Computed values

AgCd2InS4 (I-42m, tetragonal); DD-RSH-CAM with spin-orbit coupling; calculated DD-RSH-CAM minimum direct gap minus fundamental gap: 0.00 eV
Cu16Mg8Sn7RuTe32 (I-42m); r2SCAN+rVV10; elastic shear modulus: 19 GPa; Young modulus: 52 GPa
pyroxene-type BiGaO3; r2SCAN, quasi-harmonic to first order; mean linear thermal expansion coefficient at 300 K from r2SCAN: 5.5 10⁻⁶/K; mean α_L (r²SCAN, 300–1000 K): 6.6 10⁻⁶/K; mode-averaged Grüneisen parameter at 300 K calculated with the r²SCAN functional: 0.61; isochoric temperature derivative of pressure at 300 K from r2SCAN: 1.44 MPa/K
LaMg6Ag4 (P-6m2, hexagonal); r2SCAN; D_calc: 5.02 g cm⁻³; E_hull (compound itself excluded from the hull): 21 meV per atom; cohesive energy (E_coh): 2.53 eV per atom; density of states at the Fermi level: 0.51 per eV per atom
BiTa7O19 (P-6c2), interstitial P; the study of a defect (r2SCAN, against HSE06's band edges); E_f(defect) at E_F = (E_V + E_C)/2 for the most favorable chemical potentials: 2.03 eV; interstitial formation energy at mid-gap (elemental reference): -0.51 eV
η2-CuAl; r2SCANh; mean atomic volume: 14 Å³/atom; vs expt.: volume = 14.03 Å³/atom (diffraction)
ordered Mg0.2Cd0.8S (I-4, tetragonal); HSE06; calculated min. direct gap: 2.59 eV; calculated E_gap with SO coupling: 2.57 eV
Cs2MnBr5 (P4/mmm, tetragonal); HSE06; calculated band gap: 1.6 eV
Cu2CdSnTeS3 (Cm, monoclinic), (001) surface plane; r2SCAN+rVV10; surface energy γ: 0.4 J/m^2
SmMn6Ge6 (P6/mmm, hexagonal), (10-10) surface plane; RPBE; surface energy γ: 1.2 J/m^2
beta-CsBiS2; r2SCAN+rVV10; compression modulus: 22 GPa
ordered BeGe0.5Si0.5N2 (Pc, monoclinic), (012) surface plane; r2SCAN; surface energy γ: 2.3 J/m^2
La2Ni4ZnSi3 (P-4m2, tetragonal); r2SCAN; mean atomic volume: 16 Å³/atom
Ca7Sb3O2 (I4/mmm, tetragonal); r2SCAN; formation energy from the elements: -1.8 eV per atom
Ag16Cd7Ge8IrTe8Se24 (P1, triclinic); r2SCAN+rVV10; formation energy from the elements: -0.2 eV per atom
stannite CuZn2GaSe4 (I-42m), (101) surface; r2SCAN; surface energy γ: 0.5 J/m^2